Computed values

Rb<sub>2</sub>GeH<sub>5</sub>F (I4mm, tetragonal) | SCAN | hole mass (harmonic mean over directions): 1.308 m_e
C<sub>5</sub>H<sub>5</sub>NO<sub>3</sub>S (P2<sub>1</sub>/c, monoclinic), external pressure of 3 GPa | HSE06+D3 | computed smallest direct gap: 4.290 eV
TeO<sub>2</sub> (C2/c, monoclinic), shear strain of +3% between the [100] and [010] directions | rev-vdW-DF2 | hole mass (harmonic mean over directions): 1.047 m_e | energy relative to the unstrained cell: 0.894 meV/atom | shear stress: 0.566 GPa
Zr2FeSi2 (C2/m), -1% uniaxial strain along [001] | hybrid DFT (HSE06) | density of states within about 0.2 eV of the Fermi level: 0.272 states/eV per atom | energy relative to the unstrained cell: 1.251 meV/atom | uniaxial stress, positive in tension: -2.699 GPa
H<sub>4</sub>NiO<sub>2</sub>Br<sub>2</sub> (C2/m, monoclinic) | DFT (PBEsol) | energy of formation: -0.86 eV per atom
L21 Co<sub>2</sub>FeSi | DFT (LDA) | elastic Debye temperature: 370.3 K
Ge<sub>3</sub>Se<sub>2</sub>Te (P3m1, trigonal) | r²SCAN+rVV10 | bulk modulus: 39 GPa
VNb<sub>3</sub>C<sub>2</sub>N<sub>2</sub> (P3m1, trigonal) | DFT (r2SCAN) | lattice constant a: 2.958 Å | lattice constant c: 11.24 Å | density: 7.442 g/cm³ | mean distance to the nearest neighbour: 2.184 Å
SrB<sub>6</sub> (strontium boride) (Pm-3m, cubic) | DFT (PBEsol) | energy of formation: -0.44 eV per atom [experiment: formation enthalpy = -50.4 kcal/mol (298 K)]
K<sub>2</sub>SrPbSn<sub>2</sub>O<sub>7</sub> (P3, trigonal) | WC (remark: doubtful: it includes the strain energy of another functional's geometry) | energy of formation: -1.64 eV per atom
Fe-Pd-Pt-Ni compound FePd<sub>2</sub>PtNi<sub>4</sub> (P2/m, monoclinic) | MACE-MPA-0 (machine-learned potential) | volume: 13.0 Å³ per atom
LaAu5 (P6/mmm) | DFT (PBEsol) (remark: without LO-TO splitting) | top optical phonon: 197 cm⁻¹
MgSn<sub>3</sub>C (magnesium tin carbide) (Pm-3m, cubic) | hybrid DFT (HSE06) | density of states within about 0.2 eV of the Fermi level: 0.483 states/eV per atom
Hf<sub>3</sub>Ir<sub>2</sub>PdZnIn<sub>2</sub> (Amm2, orthorhombic) | OFR2 | density of states within about 0.2 eV of the Fermi level: 0.575 states/eV per atom
Li2EuGeS4 (I-42m) | DFT (r2SCAN) | largest spin moment on one atom: 6.544 μB
SnSb (tin antimonide) (Pmna, orthorhombic) | hybrid DFT (HSE06) | volume: 28.0 Å³ per atom [experiment: SnSb (Fm-3m): volume = 28.79 Å³/atom (diffraction)]
Sn2ZrS4Te2 (P-3m1), -2.25% uniaxial strain along [11-20] | WC | density of states within about 0.2 eV of the Fermi level: 0.314 states/eV per atom
HfMoSi (P-62m) | r²SCAN+SOC | computed band gap: 0.00 eV
Ru-Ag-Cu-Ni compound Ru<sub>4</sub>Ag<sub>2</sub>CuNi<sub>5</sub> (Cm, monoclinic), Cm ordered phase, 22% dissimilar pairs | DFT (r2SCAN) | net moment: 0.93 μB per atom
C6H6O7 (P212121) | GW (G0W0 from r²SCAN) | computed smallest direct gap: 8.134 eV
Sr2SnO4 (P21/c), +1.6% uniaxial strain along [010] | PBE0 | computed band gap: 4.77 eV [experiment: unstrained Sr2SnO4 (Cmce): optical gap = 4.6 eV (roughly, at an unstated temperature, by optical absorption)]
Pb<sub>2</sub>AlTaO<sub>6</sub> (lead aluminum tantalum oxide) (P4/mmm, tetragonal), P4/mmm ordered phase, 33% dissimilar pairs | DFT (PBEsol) | volume: 12.2 Å³ per atom
Nb<sub>8</sub>Co<sub>4</sub>SnSb<sub>3</sub> (niobium cobalt tin antimonide) (Cm, monoclinic), -2.4% (100) biaxial strain | DFT (r2SCAN) | lattice constant a: 11.04 Å | lattice constant b: 7.204 Å | lattice constant c: 7.649 Å | density: 8.771 g/cm³ | mean distance to the nearest neighbour: 2.499 Å | shortest distance from Sb to its first shell of neighbours: 2.454 Å
Sb<sub>4</sub>Te<sub>3</sub> (R-3m, rhombohedral), -2.25% (0001) biaxial strain | optPBE-vdW | energy relative to the unstrained cell: 7.127 meV/atom | mean in-plane stress, positive in tension: -1.498 GPa
Ni-Au-In-Bi compound NiAu<sub>2</sub>InBi (P3m1, trigonal), at the lattice parameters of PdAu<sub>2</sub>InBi | DFT (r2SCAN) | mean distance to the nearest neighbour: 2.661 Å | mean distance from the Ni site to its first shell of neighbours: 2.804 Å
monoclinic Ag<sub>2</sub>CO<sub>3</sub>, +2% uniaxial deformation along [001], cell otherwise fixed | evGW@r²SCAN | computed band gap: 2.94 eV [experiment: unstrained Ag2CO3 (monoclinic, P21/m): band gap = 2.5 eV]
Ti-Mn-Rh compound TiMnRh<sub>2</sub> (P4/mmm, tetragonal), at the lattice parameters of TiMnCo<sub>2</sub> | DFT (r2SCAN) | density of states within about 0.2 eV of the Fermi level: 0.332 states/eV per atom | mean Fermi velocity: 4.318 10⁵ m/s | spin polarisation near the Fermi level: 2.66 % | largest spin moment on one atom: 3.688 μB
HfCo2Ga (Fm-3m) | PBEsol+SOC | density of states within about 0.4 eV of the Fermi level: 0.581 states/eV per atom | largest spin moment on one atom: 0.528 μB | largest orbital moment on one atom, in size: 0.015 μB
Al<sub>7</sub>PSb<sub>6</sub> (I-4m2, tetragonal) | PET-MAD-S 1.6+D3(BJ) (machine-learned potential) (remark: without LO-TO splitting) | top optical phonon: 388 cm⁻¹
Ir3Ni (P4/mmm) | hybrid DFT (HSE06) (remark: doubtful: it includes the strain energy of another functional's geometry) | energy of formation: 0.04 eV per atom
InMnVF6 (P312), -3.6% uniaxial strain along [11-20], other dimensions held | hybrid DFT (HSE06) | computed band gap: 2.77 eV
Ti-Os-Fe-Al compound TiOsFeAl (F-43m, cubic), +3.6% (001) biaxial strain, out-of-plane dimension fixed | WC | net moment: 0.23 μB per atom